Computed values

Q: What does r2SCAN+rVV10 give for the (100) face of ordered Sn₀.₉₃₇₅Ge₀.₀₆₂₅H₄ (P1, triclinic)?
A: The specific surface energy is 0.1 J m-2.

Q: What does r2SCAN give for Cs₂PbO₃ (Cmcm, orthorhombic)?
A: The volume is 23 Å³/atom.

Q: What does the study of doping limits (r2SCAN, against HSE06's band edges) give for lime (calcia)?
A: The p-type doping limit relative to the valence band maximum is -0.06 eV and the upper limit of the Fermi level under n-type doping, measured down from the CBM is -0.307 eV.

Q: What does r2SCAN+U give for Li₁₆Mn₇WTe₈O₄₈ (P1, triclinic)?
A: The modulus of rigidity is 91 GPa and the Young's modulus (Y) is 228 GPa.

Task: estimate the HSE06+D3 result for ZnGaPS (R3m).
Answer: net magnetic moment μ 0.0 μB per atom

Q: What does r2SCAN+rVV10 give for Li₃CeBi₂ (P3̄m1, trigonal)?
A: The net magnetic moment μ is 0.0 μB per atom.

Task: estimate the r2SCAN result for Hf₃₆CoSi₁₇C₁₈ (Amm2, orthorhombic) (remark: the magnetic order is undecided).
Answer: net magnetic moment μ 0.0 μB per atom

Q: What does r2SCAN give for the (101) face of silver(I) selenide (Ag₂Se) (P2₁2₁2₁, orthorhombic)?
A: The non-dissociative H₂O adsorption energy with the r2SCAN functional is -0.50 eV.

Q: What does r2SCAN+rVV10 give for ordered CdTe₀.₈Se₀.₂ (Imm2, orthorhombic)?
A: The hydrogenic donor ionization energy ED is 11.6 meV, the donor Bohr radius is 59.1 Å and the total (electronic + ionic) dielectric constant ε0 for screening of a point charge is 10.5.

Task: estimate the r2SCAN, with a whole hole result for Sc₂AsS (R3̄m, rhombohedral) (element: S, hole: whole).
Answer: first inflection point of the S K-edge with a full core hole 2471.4 eV, position of the first S K-edge XANES peak (full core hole) 2472.6 eV, cross-section σ at the first sulfur K-edge NEXAFS peak with a full 1s hole 0.123 Mb and energy of the strongest S K-edge peak (full core hole) 2477.8 eV

Q: What does LDA give for the (202̄1) face of Ru₂B₃ (P6₃/mmc, hexagonal)?
A: The specific surface energy is 3.2 J m-2.

Q: What does HSE06 give for CsLaTe₂ (R3̄m, rhombohedral)?
A: The theoretical E_gap is 2.2 eV.

Q: What does r2SCAN give for dysprosium(III) selenide (Dy₂Se₃) (Fddd, orthorhombic) (remark: 4f moments left out)?
A: The net magnetic moment μ is 0.0 μB per atom.

Q: What does the study of a defect (r2SCAN+rVV10, along one configuration coordinate) give for substitutional tin on the tellurium site in ordered Cd₀.₈₇₅Zn₀.₁₂₅Te (F4̄3m, cubic)?
A: The defect emission linewidth (FWHM) at T = 300 K is 0.28 eV and the defect Huang-Rhys factor S is 26.6.

Task: estimate the r2SCAN result for Zr₂Fe (I4/mcm, tetragonal).
Answer: highest magnetic moment on any atom 2.26 μ_B, magnetization 0.32 T, magnitude of the spin polarisation of the Fermi-level density of states 29 % and energetic preference for ferromagnetism over the lowest-lying alternative ordering 16 meV per magnetic atom

Task: estimate the derived from HSE06, and from the study of doping limits (r2SCAN, against HSE06's band edges) result for zinc antimonate (ZnSb₂O₆) (P4₂/mnm, tetragonal).
Answer: energy difference between the n-type and p-type doping limits 2.73 eV

Q: What does r2SCAN+rVV10 give for MgAl(HPO₄)(PO₄)·2H₂O (P2₁, monoclinic)?
A: The volume is 10 Å³/atom.

Task: estimate the r2SCAN result for wurtzite zinc telluride.
Answer: theoretical density 5.61 g/cm^3, energy above the convex hull of competing phases 6 meV per atom and energy of cohesion 2.43 eV atom⁻¹
When ZnTe (F-43m) is measured, the density is 5.636 g/cm³ (300 K) and the cohesive energy is 2.28 eV per atom (heats of formation).

Q: What does r2SCAN give for the (001) surface of Hf2Te (C2/m)?
A: The non-dissociative H₂O adsorption energy with the r2SCAN functional is -0.79 eV.

Task: estimate the LDA result for the (001) surface of C54 TiGe2 (Fddd).
Answer: vacuum work function 4.3 eV

Q: What does r2SCAN give for Mn6ZnGaN2 (Fm-3m) (remark: the magnetic order is undecided)?
A: The highest magnetic moment on any atom is 2.93 μ_B, the magnetization is 0.00 T, the magnitude of the spin polarisation of the Fermi-level density of states is 0.00 % and the energetic preference for ferromagnetism over the lowest-lying alternative ordering is -47 meV per magnetic atom.

Q: What does r2SCAN give for Na₂Sb₄O₁₁ (R3̄c, rhombohedral)?
A: The enthalpy of formation is -1.6 eV atom⁻¹.

Q: What does r2SCAN+rVV10 give for the (102) face of Ag₂GaAlTe₄ (I4̄, tetragonal)?
A: The specific surface energy is 0.5 J m-2.

Task: estimate the r2SCAN+rVV10 result for AgSb₄Se₇ (P3̄m1, trigonal).
Answer: theoretical density 6.15 g/cm^3, energy above the convex hull of competing phases 8 meV per atom, energy of cohesion 3.02 eV atom⁻¹ and DOS at the Fermi level 0.30 per eV per atom

Task: estimate the G0W0@r2SCAN (with r2SCAN's spin-orbit coupling added) result for Sr₃Si₂As₄ (C2/c, monoclinic).
Answer: theoretical lowest direct energy gap at the G0W0 level including spin–orbit interaction 1.87 eV and theoretical energy of the minimum direct gap above Eg in G₀W₀ with SO coupling 0.00 eV

Task: estimate the HSE06 result for Zn₃In₂Se₆ (Cm, monoclinic).
Answer: theoretical E_gap 1.8 eV

Task: estimate the r2SCAN result for Sc3CuAl3Si2 (P-62m).
Answer: net magnetic moment μ 0.0 μB per atom

Task: estimate the r2SCAN result for the (101̄4) face of ZrTaC₂ (R3̄m, rhombohedral) (remark: on (10−14), N next to Zr, H to C and Zr).
Answer: DFT-r2SCAN reaction barrier for NH₃ dissociation from the adsorbed molecular precursor 0.96 eV, DFT-r2SCAN reaction barrier for NH₃ dissociation starting from the free molecule and clean surface 0.11 eV and ETS(NH₃ dissociation, r²SCAN) 0.109 eV

Task: estimate the r2SCAN result for SrAl₂As₂ (P6₃/mmc, hexagonal) (elements: Al and As).
Answer: lowest Al–As antisite pair formation energy 3.70 eV

Task: estimate the r2SCAN+rVV10 result for HfTi₄N₄ (I4/m, tetragonal).
Answer: net magnetic moment μ 0.0 μB per atom

Task: estimate the PBEsol ΔSCF, scaled to measurement result for Sr₃Ga₂N₄ (Pnna, orthorhombic).
Answer: estimated lowest 4f→5d absorption energy of Ce³⁺ 2.60 eV

Task: estimate the r2SCAN result for the (112̄1) face of Zr₆MnBi₂ (P6̄2m, hexagonal).
Answer: specific surface energy 1.4 J m-2